First-principles data

formula & symmetry & system & method & remark & heat of formation [eV per atom] & experiment \\
\hline
TiTaC & R3m & - & MS2 & doubtful: it includes the strain energy of another functional's geometry & -0.56 & - \\
InGaAlAs$_{3}$ & P3m1 & - & r²SCAN+D3(BJ) & doubtful: it includes the strain energy of another functional's geometry & -0.44 & - \\
Pb2RuZrO6 & I4/m & - & PW91 & doubtful: it includes the strain energy of another functional's geometry & -1.75 & - \\
Zn$_{3}$Pb$_{5}$O$_{8}$ & P4mm & - & r²SCAN+rVV10 & doubtful: it includes the strain energy of another functional's geometry & -1.24 & - \\
CsAuCuCl$_{3}$ & Ama2 & - & WC & - & -0.99 & - \\
NaInO & F-43m & - & PBE & - & -0.62 & - \\
CaMnFeP$_{2}$ & I-4m2 & - & PBEsol & - & -0.90 & - \\
IrRhCo$_{2}$ & P3m1 & - & PBE & doubtful: it includes the strain energy of another functional's geometry & 0.07 & - \\
Ti$_{2}$PbCN$_{2}$ & P3m1 & - & MACE-MPA-0 (machine-learned potential) & - & -0.60 & - \\
kesterite-type Cu$_{2}$ZnSnS$_{4}$ & - & - & LDA & - & -0.60 & formation enthalpy -467.6 kJ/mol, or -0.6058 eV/atom \\
AuBi4 & Ccce & - & PET-OMAD-S (machine-learned potential) & - & 0.01 & - \\
SrFe$_{2}$ZrO$_{6}$ & P4/mmm & - & r²SCAN & doubtful: it includes the strain energy of another functional's geometry & -2.21 & - \\
Sn$_{4}$S$_{7}$Se & P3m1 & - & LDA & doubtful: it includes the strain energy of another functional's geometry & -0.49 & - \\
TiTaWSi$_{6}$ & P2 & - & LDA & - & -0.56 & - \\
RuCo$_{3}$N & C2 & - & PET-OMat-S (machine-learned potential) & - & 0.30 & - \\
Ga$_{3}$Al$_{5}$N$_{8}$ & P3m1 & P3m1 ordering, 38% unlike pairs & PBEsol & - & -1.18 & - \\
CrTiCN & Cm & - & LDA & doubtful: it includes the strain energy of another functional's geometry & -0.91 & - \\
MnPdPtCo & P4mm & - & LDA & doubtful: it includes the strain energy of another functional's geometry & 0.13 & - \\
Ca$_{3}$LaFe$_{8}$ & P-4m2 & - & PBE & - & 0.43 & - \\
Cs$_{2}$Pd$_{2}$PtS$_{4}$ & Fmmm & - & PBEsol & - & -0.80 & - \\
MnFePt$_{2}$Ni$_{4}$ & Pmm2 & - & PET-OMat-S (machine-learned potential) & - & -0.20 & - \\
Ti$_{2}$TaCu$_{3}$ & P3m1 & - & LDA & - & 0.15 & - \\
CuZn$_{2}$O$_{3}$ & P3m1 & - & revPBE+D3 & doubtful: it includes the strain energy of another functional's geometry & -0.96 & - \\
AgSb$_{2}$AlTe$_{5}$ & P3m1 & - & TPSS & doubtful: it includes the strain energy of another functional's geometry & -0.15 & - \\
In$_{4}$Se$_{3}$S & P3m1 & - & rSCAN & doubtful: it includes the strain energy of another functional's geometry & -0.66 & - \\
LaAgZn & P-6m2 & - & PET-OMat-S (machine-learned potential) & - & -0.35 & - \\
TlSe-type InTlTe$_{2}$ & - & - & PBEsol & - & -0.33 & - \\
SeS & C2 & C2 ordering, 33% unlike pairs & PBEsol+D3 & - & -0.05 & - \\
Pb$_{2}$SnTiO$_{6}$ & R3m & - & r²SCAN & doubtful: it includes the strain energy of another functional's geometry & -2.04 & - \\
Ca$_{2}$Hg$_{2}$CSe & P-6 & - & r²SCAN & doubtful: it includes the strain energy of another functional's geometry & -0.18 & - \\
Fe$_{3}$Co$_{2}$Pd$_{2}$ & R3m & - & SevenNet-0 (machine-learned potential) & - & 0.04 & - \\
ScMnCo & Amm2 & - & PBE & doubtful & -0.27 & - \\